Calculated properties

K2TaSbO6 (P4/mmm)
functional: LDA
volume per atom: 12.4 Å^3/atom

Se (P3121)
functional: PBE+D3
volume per atom: 25.7 Å^3/atom
experimental value: volume = 26.10 Å³/atom (diffraction)

Zn4SSe2Te (P3m1)
functional: r²SCAN
formation energy per atom: -0.76 eV/atom

Co4GeSi3 (R3), under uniaxial strain of +0.5% in the [0001] direction
functional: GGA-PBEsol
lowest optical phonon frequency at Γ (imaginary shown as negative): 182.5 1/cm

GaAlAs2 (P3m1)
functional: GFN1-xTB (tight binding)
volume per atom: 22.8 Å^3/atom

CsCl-type YZn
functional: MACE-MPA-0 (machine-learned potential)
formation energy per atom: -0.37 eV/atom
experimental value: formation enthalpy = -89.79 kJ/mol (powder, 298 K, zinc vapour pressure by dew point)

LiFe2CuO6 (R32)
functional: GGA-PBE
remark: not the ground state
formation energy per atom: -1.06 eV/atom

HfSe2 (P21/c), +2% biaxial strain in the (100) plane, other dimensions held
functional: GGA-PBE
mean nearest-neighbour (NN) spacing: 2.693 angstrom
minimum distance from Hf to its nearest neighbors: 2.646 angstrom
maximum first-shell Hf–neighbour separation r_max: 2.899 angstrom